compound & space group & system & theory & remark & result & experiment \\
\hline
CoB$_2$O$_3$F$_2$ & Cmc2$_1$, #36 & - & r2SCAN+rVV10 & - & density 3.61 g/cm^3; energy relative to the most stable decomposition products 6 meV per atom; atomization energy per atom 5.94 eV per atom & - \\
SrMn4Bi5 & P63/mmc & - & DFT-r2SCAN & - & formation energy per atom -0.2 eV per atom & - \\
AgLuTe$_2$ & R3m, #160 & - & DFT-HSE06 & - & formation energy per atom -1.1 eV per atom & - \\
MgAu$_3$Ga$_2$ & P$\bar{3}$m1, #164 & - & DFT-PBE & - & average volume per atom 18 Å3/atom & - \\
Pb$_5$Bi$_2$O$_8$ & I4/mmm, #139 & - & DFT-HSE06 & - & calculated direct gap E$_g$^dir 1.71 eV & - \\
FrFeF$_3$ & C2/c, #15 & bands: r2scan & DFT-r2SCAN & - & bandwidth W of the frontier d manifold 3.31 eV; largest hopping integral in the frontier d bands 0.353 eV; energy spread of the frontier d-orbital levels 2.55 eV & - \\
TlAuCl$_6$ & F$\bar{4}$3m, #216 & - & DFT-r2SCAN & - & calculated E$_{gap}$ 0.8 eV & - \\
LiTl$_2$FeCl$_6$ & Fm$\bar{3}$m, #225 & - & r2SCAN+U+rVV10 & - & formation energy per atom -1.3 eV per atom & - \\
RaPt2 & Fd-3m & - & DFT-r2SCAN & - & average volume per atom 22 Å3/atom & - \\
WNi$_2$Os$_3$ & Pm, #6 & - & DFT-PBE & - & average volume per atom 13 Å3/atom & - \\
Mg$_3$Sn$_2$P$_4$Po & P1, #1 & - & r2SCANh & - & calculated direct gap E$_g$^dir 1.93 eV; density 3.99 g/cm^3; energy relative to the most stable decomposition products 47 meV per atom & - \\
KPtTl2 & R-3m & - & r2SCAN+rVV10 & - & magnetic moment per atom 0.0 μ_B/atom & - \\
Ba$_2$FeF$_6$ & I4/mmm, #139 & - & r2SCAN+U & - & max. atomic moment 3.38 μB; magnetization 0.00 T; energy by which FM order is favored over the best competing order -31 meV per magnetic atom & ordered moment 3.46 μB (for Fe, 4.2 K) \\
BaSeO4 & Pnma & - & DFT-r2SCAN & - & calculated direct gap E$_g$^dir 4.92 eV & - \\
LiCH$_3$ & I$\bar{4}$3m, #217 & - & DFT-HSE06 & - & calculated direct gap E$_g$^dir 4.80 eV & - \\
Ni$_2$Ga & P6$_3$/mmc, #194 & - & DFT-r2SCAN & - & average volume per atom 11 Å3/atom & - \\
CaDyV$_2$O$_6$ & P$\bar{1}$, #2 & - & r2SCAN+U & 4f moments left out; the magnetic order is undecided & magnetic moment per atom 0.0 μ_B/atom & - \\
BiZnO$_2$Cl & P4mm, #99 & compare: mixture & PBE against the same mixture & - & energy above the competing phase assemblage with the Perdew-Burke-Ernzerhof functional 18 meV per atom & - \\
CoIn$_2$ & Fddd, #70 & without spin polarization & DFT-PBE & - & average volume per atom 19 Å3/atom & CoIn2 (Fddd): volume 18.46 Å³/atom (diffraction) \\
Na$_3$Ni$_2$OsO$_6$ & C2/m, #12 & - & DFT-r2SCAN & - & calculated E$_{gap}$ 1.2 eV & - \\
ZrWFe & Cmcm, #63 & - & DFT-PBE & - & magnetic moment per atom 0.0 μ_B/atom & - \\
CaAl$_2$Se$_4$ & Ama2, #40 & - & r2SCAN+rVV10 & - & average volume per atom 25 Å3/atom & - \\
TaNb$_2$Os$_4$Ir & Pm, #6 & - & DFT-r2SCAN & - & density 17.58 g/cm^3; atomization energy per atom 7.84 eV per atom; total density of states (TDOS) at E$_F$ 0.28 per eV per atom & - \\
RbNbF6 & R-3 & - & DFT-r2SCAN & - & r2SCAN electronic dielectric constant 2.19 & - \\